HSE06 hybrid DFT gives Pd1 Ta1 (P4/mmm, tetragonal) (remark: doubtful: it includes the strain energy of another functional's geometry) an E_f of -0.35 eV atom⁻¹.

GFN1-xTB (tight binding) predicts that C1 Ge3 Si2 (P3m1, trigonal) has a density of states within about 0.2 eV of the Fermi energy of 0.133 states/eV per atom, an isotropic shear modulus μ (Hill approximation) of 17.78 GPa, a Hill-averaged Young's modulus of 49.88 GPa, a single-crystal elastic constant C11 of 102.2 GPa, a single-crystal elastic constant C12 of 90.90 GPa and a single-crystal elastic constant C13 of 55.36 GPa.

DFT (PBEsol) gives In3 Na1 P2 Te2 (P-4m2, tetragonal) (biaxially strained by -1% in the (001) plane) (remark: without LO-TO splitting) a highest Γ-point phonon frequency of 310 cm^-1.

PET-OMat-S (machine-learned potential) predicts that Cd2 Hg1 Mn1 S4 (R3m, rhombohedral) (remark: not the ground state) has an isotropic shear modulus μ (Hill approximation) of 17.20 GPa, a Hill-averaged Young's modulus of 46.61 GPa, a single-crystal elastic constant C11 of 81.41 GPa, a single-crystal elastic constant C12 of 41.74 GPa, a single-crystal elastic constant C13 of 36.55 GPa and a single-crystal elastic constant C33 of 89.31 GPa.

r2SCAN meta-GGA gives ordered Al2Te0.5S2.5 (P1, triclinic) an electron effective mass of 0.43 m_e.

DFT (PBEsol) gives CsKTiF6 (P312) an isotropic shear modulus μ (Hill approximation) of 6.88 GPa, a Hill-averaged Young's modulus of 18.23 GPa, a single-crystal elastic constant C11 of 35.74 GPa, a single-crystal elastic constant C12 of 22.85 GPa and a single-crystal elastic constant C13 of 10.66 GPa.

PET-OMat-S (machine-learned potential) predicts that Os1 P1 Pd1 (F-43m, cubic) has an isotropic shear modulus μ (Hill approximation) of 85.23 GPa, a Hill-averaged Young's modulus of 226.8 GPa, a single-crystal elastic constant C11 of 442.6 GPa, a single-crystal elastic constant C12 of 113.2 GPa, a single-crystal elastic constant C44 of 53.03 GPa and a polycrystalline Poisson's ratio ν (Hill average) of 0.331.

DFT-LDA predicts that ordered Ga0.5Al0.5N (P-4m2, tetragonal) (biaxially strained by +1.6% in the (001) plane) has an E(ε) − E(0) of 4.169 meV per atom and a mean in-plane stress σ∥ (positive = tensile) of 4.114 GPa.

HSE06 hybrid DFT gives Al4 As1 P2 Sb1 (Pmm2, orthorhombic) (P = 1.5 GPa) a theoretical electronic band gap of 1.07 eV.

TPSS predicts that Ba2 O6 Sn1 Ti1 (Fm-3m, cubic) has a volume of 13.6 Å³/atom.

r2SCAN meta-GGA predicts that Br3 Cl1 K2 O2 Os1 (Fmm2, orthorhombic) (remark: doubtful: the cell and its end members may not have kept one structure) has an excess enthalpy over a mechanical mixture of I4/mmm K2OsO2Cl4 and I4/mmm K2OsO2Br4 of 2.876 meV per atom.

HSE06 hybrid DFT gives Ag2 Se2 Sr1 (P-3m1, trigonal) a B0 of 50 GPa.

B3LYP gives ordered AlP0.5Sb0.5 (P-4m2, tetragonal) (biaxially strained by +2% in the (110) plane) a theoretical electronic band gap of 1.80 eV.

rVV10 predicts that Ga2 Ge1 Se2 Sn1 (R3m, rhombohedral) has an E_f of -0.29 eV atom⁻¹.

MACE-MPA-0 (machine-learned potential) predicts that SrMgTi2SnO8 (Cm) (remark: without LO-TO splitting) has a highest Γ-point phonon frequency of 657 cm^-1.

TM gives BaCaAuP (F-43m) a hole eff. mass (directional harmonic avg.) of 0.274 m_e.

DFT-LDA gives O3 Sn2 (R-3, rhombohedral) ((0001) biaxial strain, ε∥ = +2.4%, ε⊥ = 0) (remark: doubtful: it relaxed to a cell whose proportions differ from the given one's by over 8%; without LO-TO splitting) a highest Γ-point phonon frequency of 589 cm^-1.

DFT-LDA gives Ta1 Zr2 (P6/mmm, hexagonal) a density of states within about 0.2 eV of the Fermi energy of 1.225 states/eV per atom, an average Fermi velocity of 3.371 10⁵ m/s, an isotropic shear modulus μ (Hill approximation) of 33.88 GPa, a Hill-averaged Young's modulus of 93.95 GPa, a single-crystal elastic constant C11 of 193.9 GPa and a single-crystal elastic constant C12 of 136.1 GPa.

MEAM (force field) gives D03-ordered Fe3Al a wavenumber of the lowest-lying optical phonon at the Brillouin zone centre (negative if imaginary) of 232.4 cm^-1.

HSE06 hybrid DFT gives Be5Se2Te3 (I-4m2) (at 6 GPa) a theoretical min. direct gap of 2.461 eV.

WC predicts that A15 Zr3Sn has a density of states within about 0.2 eV of the Fermi energy of 1.419 states/eV per atom.

r2SCAN meta-GGA predicts that α-V2O5 (Pmmn) (+1.5% uniaxial strain along [010]) has a d_max from V to its first coordination shell of 2.056 angstrom and an average strain perpendicular to the loading direction of -0.933 %.

HSE06 hybrid DFT predicts that InAl3As4 (P3m1) has a theoretical electronic band gap of 1.80 eV.

r2SCAN meta-GGA predicts that 2H-InAs (biaxially strained by -4.5% in the (0001) plane) (remark: doubtful: the gap is so narrow that the bands may be crossed or inverted) has a theoretical electronic band gap of 0.08 eV. In experiments on InAs (wurtzite, P63mc), the band gap is 0.48 eV (nanostructure, 10 K, polarized photocurrent spectroscopy).